Calculated properties

We ran r2SCAN meta-GGA on hexagonal Zr6GaZn (P-6m2) and found that its DOS near E_F (about ±0.2 eV) is 1.002 states/eV per atom.
When rhombohedral Ga4BAs5 (R3m) (-0.5% axial strain in the [11-20] direction) is calculated with HSE06 hybrid DFT, the calculated energy band gap is 0.63 eV.
When orthorhombic SnHg2Cd2S5 (Imm2) is calculated with rev-vdW-DF2, the calculated energy band gap is 0.24 eV.
When tetragonal SnSi2Ge3 (I-4m2) (+2% axial strain along [001] at fixed cross-section) is calculated with r2SCAN meta-GGA, the average nearest-neighbor distance is 2.470 angstrom, the minimum first-shell coordination distance d_min of Ge is 2.439 angstrom and the first-shell Ge bond distance (max.) is 2.614 angstrom.
When HgZn3SeTe3 (R3m) is calculated with DFT (PBEsol), the G_VRH is 20.42 GPa, the E_Hill is 53.86 GPa, the elastic stiffness constant C11 is 78.63 GPa, the elastic stiffness constant C12 is 34.37 GPa, the elastic stiffness constant C13 is 31.92 GPa and the elastic stiffness constant C33 is 92.72 GPa.
We ran EAM (force field) on tetragonal MoCo3 (I4/mmm) (using the MoPt3 cell parameters) (remark: without LO-TO splitting) and found that its highest Γ-point phonon frequency is 158 cm⁻¹.
When rhombohedral Ga3AlP3Sb (R3m) is calculated with HISS+SOC, the volume per atom is 22.0 Å³ per atom.
We ran PET-OMat-S (machine-learned potential) on cubic TiTaW2 (F-43m) and found that its formation energy is -0.03 eV per atom.
We ran AM05 on ScZrBi (I4/mmm) and found that its DOS near E_F (about ±0.2 eV) is 0.995 states/eV per atom.
We ran HSE06 hybrid DFT on tetragonal ZrVAl2 (I4/mmm) (using the TiVAl2 cell parameters) and found that its DOS near E_F (about ±0.2 eV) is 0.353 states/eV per atom and its average v_F is 6.096 10⁵ m/s.
We ran r2SCAN meta-GGA on rhombohedral Hg2Zn3SSe4 (R3m) (biaxially strained by +2.4% in the (11-20) plane) (remark: without LO-TO splitting) and found that its highest Γ-point phonon frequency is 296 cm⁻¹.
We ran DFT (PBEsol) on CsMgInBr2Cl4 (C2) and found that its average electron effective mass is 0.71 m0.
When orthorhombic CrCu5 (Cmmm) is calculated with SOGGA (remark: not the ground state), the volume per atom is 11.7 Å³ per atom.
When CdHgS2 (R3m) is calculated with r²SCAN+D3(BJ)-ATM, the calculated energy band gap is 0.46 eV.
When monoclinic BaBi2O4 (C2/m) (biaxially strained by -1.2% in the (100) plane) is calculated with HSE06+D3(BJ), the calculated energy band gap is 3.71 eV.
We ran r2SCAN meta-GGA on monoclinic Sc4AsSb2Bi (P2/m) (biaxially strained by -1.2% in the (001) plane) and found that its minimum optical phonon frequency ω_min at the Γ point (imaginary modes negative) is 73.08 cm⁻¹.
We ran r2SCAN meta-GGA on BaB2HfO6 (R-3c) and found that its volume per atom is 13.0 Å³ per atom. As measured, BaB2HfO6 (R3c) has a volume of 13.00 Å³/atom (295 K, diffraction).
When monoclinic Mg3O2Se (Cc) is calculated with SevenNet-l3i5 (machine-learned potential), the volume per atom is 15.9 Å³ per atom.
We ran DFT (PBEsol) on cubic Laves phase NbCr2 (biaxially strained by +1% in the (001) plane) and found that its minimum optical phonon frequency ω_min at the Γ point (imaginary modes negative) is 190.3 cm⁻¹.
We ran r2SCAN meta-GGA on orthorhombic BaSi6N8O (Imm2) (biaxially strained by -2.4% in the (001) plane) and found that its cell length a is 7.926 angstrom, its cell length b is 9.483 angstrom, its lattice constant c is 4.891 angstrom, its density ρ is 3.920 g/cc, its average nearest-neighbor distance is 1.733 angstrom and its minimum first-shell coordination distance d_min of Ba is 2.800 angstrom. Experiment gives BaSi6N8O (Imm2) a = 8.063, b = 9.665, c = 4.831 Å (X-ray diffraction, on the paper's own axes).
We ran HSE12s on triclinic Pd3Nb2O8 (P-1) (using the Cu3Nb2O8 cell parameters) (remark: doubtful) and found that its calculated energy band gap is 1.95 eV.
When trigonal Hg6S5Te (P3m1) is calculated with DFT (PBEsol), the G_VRH is 14.24 GPa, the E_Hill is 39.33 GPa, the elastic stiffness constant C11 is 75.58 GPa, the elastic stiffness constant C12 is 48.23 GPa, the elastic stiffness constant C13 is 40.29 GPa and the elastic stiffness constant C33 is 88.23 GPa.
When trigonal BaSrAg2Sb2 (P-3m1) is calculated with PET-OMAD-S (machine-learned potential), the minimum optical phonon frequency ω_min at the Γ point (imaginary modes negative) is 44.46 cm⁻¹.
When cubic NbNi2In (Fm-3m) is calculated with HSE06 hybrid DFT, the volume per atom is 14.4 Å³ per atom.